GGA-PBEsol gives chromium substituting for aluminum (CrAl) in hexagonal aluminum diboride (AlB$_2$) (No. 191) (4.17% Cr-doped) a density of electronic states g(E) within roughly 0.4 eV on either side of the Fermi level of 0.140 states/eV per atom. HSE gives indium substituting for gallium (InGa) in orthorhombic GaLaPd$_4$ (No. 65) (1-in-6 replacement) a substitution energy E$_{sub}$ of 0.50 eV. LDA gives yttrium substituting for plutonium (YPu) in cubic plutonium monobismuthide (PuBi) (No. 225) (1-in-16 replacement) a density of electronic states g(E) within roughly 0.4 eV on either side of the Fermi level of 3.789 states/eV per atom, a spin polarization P close to the Fermi level of 92.85 %, a total spin moment per cell of 76 μB and a largest atomic spin magnetic moment of 4.941 μB. Experiment gives undoped GeS (Pnma) a band gap of 1.8 eV (300 K). HSE predicts that lead substituting for germanium (PbGe) in monoclinic germanium monosulfide (GeS) (No. 11) (6.25% Pb-doped) (remark: doubtful: the cells may differ in a second way, such as a distortion that only some of them made, so their differences needn't come from the stated change) has a theoretical largest energy gap near the Fermi level of 1.094 eV and a theoretical HOMO-LUMO gap of 1.094 eV. vdW-DF3-opt1 gives the (100) surface of Ta2WB2 (P4/mbm) (18.2 Å film) a density of electronic states g(E) within roughly 0.2 eV on either side of the Fermi level of 0.387 states/eV per atom. As measured, UAs (Fm-3m) has a volume of 23.96 Å³/atom (diffraction). SevenNet-0 (machine-learned potential) gives UAs (Fm-3m) a V/N of 24.2 Å^3/atom. HSEsol predicts that the (100) surface of Zr4NbN4 (I4/m) (3.5 Å film) has a density of electronic states g(E) within roughly 0.2 eV on either side of the Fermi level of 0.554 states/eV per atom. HISS gives bismuth substituting for copper (BiCu) in orthorhombic Ba$_2$CuO$_3$ (No. 71) (11.1% Bi-doped) (remark: doubtful: the cells may differ in a second way, such as a distortion that only some of them made, so their differences needn't come from the stated change) a density of electronic states g(E) within roughly 0.4 eV on either side of the Fermi level of 0.111 states/eV per atom. PET-OMAD-S (machine-learned potential) predicts that monoclinic Ag$_5$Cu$_2$ (No. 12) has a compression modulus of 121 GPa. HSE12 gives CdI2-type calcium iodide (No. 164) a theoretical E$_g$ (direct) of 5.510 eV. optB88-vdW gives titanium substituting for scandium (TiSc) in orthorhombic AlIn$_2$N$_4$Sc (No. 38) (1-in-4 replacement) (remark: doubtful: it includes the strain energy of another functional's geometry) a substitution energy E$_{sub}$ of 0.75 eV. SevenNet-0 (machine-learned potential) predicts that a neutral vacancy on the lanthanum sublattice (VLa) in tetragonal AgLa$_2$Ni$_4$P$_3$ (No. 115) (30-atom simulation cell, with respect to the elemental phases) has an E$_{form}$ of 3.55 eV. HSE06+D3 gives a 2D sheet of orthorhombic BaSSe (No. 63) (1L) an average nearest-neighbor distance of 2.565 Å, a height difference Δz between the highest and lowest atoms of 6.987 Å and a lattice parameter along the a axis of 4.352 Å. GGA-PBEsol gives trigonal CsKNa$_2$Te$_2$ (No. 164) a static dielectric constant ε$_0$ of 9.3. r²SCAN gives triclinic Cu$_3$NiO$_{14}$V$_4$ (No. 1) a magnetization M of 0.23 μ_B/atom. PET-MAD-S 1.6 (machine-learned potential) predicts that hexagonal Cu$_3$IrRh$_3$ (No. 176) has a lowest zone-center optical phonon frequency (negative if imaginary) of 111.1 cm⁻¹.